formula	space group	system	functional	remark	result	measured
In4PBiSb2	Pmm2	-	DFT (PBEsol)	-	volume 32.9 Å³ per atom	-
Ag3PO4	C2/c	+1% biaxial strain in the (010) plane	DFT (PBE)	-	volume 14.6 Å³ per atom	unstrained Ag3PO4 (P-43n): volume = 13.68 Å³/atom (diffraction)
CuGaCr₂Se₆	R3	-0.5% strain applied along the [0001] axis	HSEsol	-	magnetic moment 0.45 μB per atom	-
spinel manganese thiochromite	-	-	DFT (PBE)	not the ground state; doubtful	largest spin moment on one atom 4.080 μB	ordered moment = 4.7 μB (for Mn, at 4.2 K, by neutron diffraction)
In₅GaN₆	P3m1	-1% strain applied along the [112̄0] axis	r2SCAN meta-GGA	-	mean transverse strain 0.300 %	-
tantalum monophosphide	P6̄m2	-	DFT (PBEsol)	-	volume 15.5 Å³ per atom	-
IrV3O6	R3m	-	DFT (PBE)	-	lattice constant a 6.076 Å; lattice constant c 19.72 Å; density 3.484 g/cm³; mean distance to the nearest neighbour 1.763 Å; shortest distance from O to its first shell of neighbours 1.705 Å; longest distance from O to its first shell of neighbours 1.833 Å	-
FeB	Pnma	no spin	DFT (PBEsol)	-	density of states within about 0.2 eV of the Fermi level 1.282 states/eV per atom; energy relative to the ferromagnetic start 92.03 meV per Fe atom	-
Mg3Ni2O6	R-3c	-	r2SCAN meta-GGA	-	magnetic moment 0.18 μB per atom	-
cuprous selenide	R3̄m	-	DFT (PBEsol)	-	volume 19.9 Å³ per atom	Cu2Se (F-43m): volume = 16.60 Å³/atom (diffraction)
BaCaZr2O6	I-42m	on the lattice of BaSrZr2O6	HSE06@PBE	-	calculated smallest direct gap 5.429 eV	-
PbSnSSe	Amm2	under 2 GPa	r2SCAN meta-GGA	-	longest distance from Pb to its first shell of neighbours 2.982 Å; change in volume -5.360 %	-
PbSnCdSe₃	I4mm	-	RPBE	doubtful: it includes the strain energy of another functional's geometry	formation energy -0.45 eV per atom	-
orthorhombic cadmium orthostannate	-	-	SevenNet-l3i5 (machine-learned potential)	-	formation energy -1.32 eV per atom	-
brookite (titania)	-	+1.5% strain applied along the [010] axis	GFN1-xTB (tight binding)	-	hole mass (harmonic mean over directions) 2.713 m_e; energy relative to the unstrained cell 1.269 meV/atom; uniaxial stress, positive in tension 2.748 GPa	unstrained TiO2 (anatase, I41/amd): hole mass = 0.8 m_e
CoAl2	Cmmm	at 15 GPa	DFT-LDA	-	volume 11.3 Å³ per atom	-